1. Co4N [Pm-3m]: PBEsol mean density of states in a window of roughly ±0.2 eV centred on EF 1.340 states/eV per atom, near-EF spin polarization -78.38 %, Hill shear modulus 111.5 GPa, Young's modulus (Voigt–Reuss–Hill average) 291.6 GPa, single-crystal elastic constant C11 462.0 GPa, single-crystal elastic constant C12 148.4 GPa
2. AgSn2 [Fm-3m]: MACE-MPA-0 (machine-learned potential) Hill shear modulus 9.53 GPa, Young's modulus (Voigt–Reuss–Hill average) 26.92 GPa, single-crystal elastic constant C11 71.58 GPa, single-crystal elastic constant C12 41.05 GPa, single-crystal elastic constant C44 6.88 GPa, Voigt-Reuss-Hill Poisson ratio ν_VRH 0.412
3. Cu3GeO4 [Cm]: rev-vdW-DF2 mean density of states in a window of roughly ±0.2 eV centred on EF 0.523 states/eV per atom
4. MgMnF4 [Cmmm], +3% uniaxial strain along [010]: RPBE volume 13 Å³ per atom
5. PbFCl [P6_3/mmc], +0.5% uniaxial strain along [0001]: HSE06 calculated Eg^dir 4.628 eV; vs experimental value: unstrained PbFCl (P4/nmm): band gap 5.2 eV (single crystal, reflection spectroscopy)
6. InSn3 [Fm-3m]: PBEsol mean density of states in a window of roughly ±0.2 eV centred on EF 0.582 states/eV per atom, mean Fermi speed 10.70 10⁵ m/s
7. Ta2NbN3 [P-3m1]: PW91 (remark: doubtful: it includes the strain energy of another functional's geometry) total-energy difference E − E(ordered P63/mmc) 0.109 meV/atom
8. W4Se7Te [P3m1], -3% biaxial strain in the (0001) plane: PBE (remark: doubtful) directionally averaged hole effective mass (harmonic mean) 0.831 m0
9. YAl3O6 [Pm]: PBE calculated density 3.930 g cm⁻³, mean NN distance 1.859 Å, a 4.886 Å, cell length b 3.052 Å, c 7.533 Å, conventional unit-cell parameter β 90.22 °
10. TiTa2NbC4 [C2/m], +2% uniaxial strain along [100]: revTPSS mean density of states in a window of roughly ±0.2 eV centred on EF 0.323 states/eV per atom
11. SrFeCO2 [P4/mmm], spins alternating (001) planes: PBE volume 12 Å³ per atom
12. TaRuC2 [P4/mmm]: SCAN magnetic moment per atom 0.2 μB/atom
13. GaB2As3 [Imm2], -0.5% biaxial strain in the (001) plane: PBE me* 0.32 m0
14. ideal β-cristobalite GeO2 [Fd-3m]: GW (G0W0 from PBE) calculated Eg 5.9 eV; vs experimental value: GeO2 (rutile, P42/mnm): band gap 4.68 eV (10 K, optical absorption)
15. CsSnClI2 [Pmmm]: PBE a 4.660 Å, cell length b 5.533 Å, c 8.514 Å, calculated density 4.091 g cm⁻³, mean NN distance 3.232 Å, minimum first-shell distance around Cl 2.766 Å
16. CrGaS2Cl2, sheet, on the lattice of CrGaS2Br2: RPBE largest on-site spin moment 3.126 Bohr magnetons
17. WReS3Se [P3m1]: revTPSS magnetic moment per atom 0.1 μB/atom
18. La2NiTiO6 [P4/mmm]: LDA (remark: doubtful) largest on-site spin moment 0.000 Bohr magnetons; vs experimental value: La2NiTiO6 (P21/c): ordered moment 2.05 μB (for Ni, 1.5 K, neutron powder diffraction)
19. SiGe2N4 [R3m]: WC ΔEf -0.5 eV per atom
20. Hf2SnO6 [P-3m1]: SevenNet-0 (machine-learned potential) volume 11 Å³ per atom
21. CsAgF3 [I4/mcm], +1.6% biaxial strain in the (001) plane: WC calculated Eg 0.0 eV
22. Pb2ZrSnO6 [P4/mmm]: PW91 me* 0.29 m0
23. Al4C2Ge [R3m]: PBE ΔEf 0.1 eV per atom
24. Ge2SSe, free-standing 2D crystal: LDA E_vac − E_VBM 4.5 eV